ZrTi6PtSi8 (space group Pm) by PET-OMat-S (machine-learned potential) -> shear modulus (Hill average) 65.27 GPa, Young's modulus (Hill average) 169.1 GPa, Poisson's ratio (Hill average) 0.295, longitudinal speed of sound in a polycrystal 6.448 km/s, transverse speed of sound in a polycrystal 3.477 km/s, elastic Debye temperature 465.0 K
LiAg₂Al intermetallic (space group P4/mmm), +1.5% biaxial strain in the (001) plane, other dimensions held by WC -> density of states within about 0.2 eV of the Fermi level 0.259 states/eV per atom, mean Fermi velocity 11.95 10⁵ m/s
MoP (space group P-6m2), +3.6% uniaxial strain along [11-20], other dimensions held by DFT (LDA) -> calculated band gap 0.00 eV; vs measured: unstrained MoP (P-6m2): band gap = 0 eV (a metal, no gap)
anatase (TiO₂) by PET-OMat-S+D3(BJ) (machine-learned potential) -> energy relative to the P42/nmc structure -99.04 meV/atom
AgCuAu₂Sn₂ intermetallic (space group Immm), -1% biaxial strain in the (010) plane by DFT-PBE (remark: doubtful) -> energy relative to the unstrained cell 1.381 meV/atom
CdHgZnS3 (space group P3m1), -2% biaxial strain in the (0001) plane by PBE0@PBE -> calculated band gap 2.05 eV
TiSiO₄ (space group P3̄m1) by MACE-MPA-0 (machine-learned potential) -> elastic constant C44 18.07 GPa
GeSc₂Se₂Te₂ (space group R3̄m) by DFT (LDA) -> density of states within about 0.2 eV of the Fermi level 0.826 states/eV per atom